Calculated properties

Calculations on the (20-1) surface of monoclinic CdAl4P4Se [Cm] with r²SCAN (remark: may be polar) yield a surface energy γ of 1.04 J m-2.
Calculations on low-temperature covellite (copper(II) sulphide) with isotropic Eliashberg theory in r²SCAN yield a superconducting critical temperature Tc from the isotropic Eliashberg equations of 0.0 K. When it is measured, the superconducting temperature is 1.6 K.
Calculations on tetragonal In4As3S [I-42m] with r²SCAN+rVV10 yield a ΔEf of -0.34 eV/atom.
Calculations on tetragonal Zr4AlGe [I422] with r²SCAN yield a clean-limit London penetration depth (r2SCAN, with any spin-orbit correction) of 72 nm, a r2SCAN superconducting coherence length in the clean limit, including any spin-orbit correction of 1240 nm, a λ⟨ω²⟩ (r2SCAN, with any SOC correction) of 151 meV², a logarithmic average phonon frequency ω_log in r2SCAN, including any spin-orbit correction of 17.4 meV and a depairing critical current density in the clean limit of 1.59 MA/cm².
With r²SCAN, we obtain for the (010) surface of La2InO [Cmcm] a WF of 2.53 eV.
Calculations on CuAsO4 [Cmcm] with r²SCAN yield a B0 of 98 GPa.
Calculations on tetragonal Cs4TeO5 [I4] with r²SCAN yield a ρ_calc of 5.15 g/cm3, an energy relative to the most stable decomposition products of -63 meV atom⁻¹ and an atomisation energy per atom of 3.46 eV/atom.
Calculations on cubic Zr3Al3C [Fd-3m] with PBEsol yield a 300 K nanowire resistivity for a square cross section 8 nm on a side of 171.6 μΩ-cm.
Calculations on the (110) surface of monoclinic K2NdAs5O15 [Cc] with r²SCAN (remark: may be polar) yield a surface energy γ of 0.59 J m-2.
With r²SCAN+rVV10, we obtain for rhombohedral CdSn2As2 [R-3m] a ρ_calc of 6.63 g/cm3, an energy relative to the most stable decomposition products of 178 meV atom⁻¹, an atomisation energy per atom of 2.84 eV/atom and a density of states at the Fermi level of 0.26 per eV per atom.
With r²SCANh, we obtain for orthorhombic BaCdO2 [Pnma] (remark: without LO-TO splitting) a highest optical phonon frequency at Γ of 497 cm-1.
Calculations on trigonal Ti4Al2CO [P-3m1] with Boltzmann equation in r²SCAN yield an off-diagonal fraction κOD/κL at room temperature (BTE, r2SCAN) of 0.62 % and a mean fractional phonon linewidth at room temperature from r²SCAN Boltzmann transport calculations of 0.54 %.
With r²SCAN+rVV10, we obtain for LaSeS [P21/c] a calculated band gap of 0.00 eV.
With r²SCAN, we obtain for trigonal PtTe2 (platinum ditelluride) [P-3m1] a transport spin polarisation Pt (negative for minority spin) of 0.00 %, a smallest principal plasma frequency of 4.13 eV, a maximum directional plasma frequency ωp,max of 4.57 eV, a product of bulk resistivity and electron mean free path of 18.3 10⁻¹⁶ Ω m², a ρλ along the best axis of 18.1 10⁻¹⁶ Ω m² and a worst-axis ρλ product of 18.9 10⁻¹⁶ Ω m².
Calculations on rhombohedral Li2CoTi3(PO4)6 [R3] with r²SCAN+U yield a B0 of 94 GPa.
Calculations on orthorhombic Li2CrO4 (dilithium chromate) [Pmn21] with HSE06 with independent particles, at long wavelengths yield a long-wavelength birefringence in the independent-particle approximation with HSE06 bands of 0.021 and a static refractive index (HSE06, independent-particle approximation) of 1.89.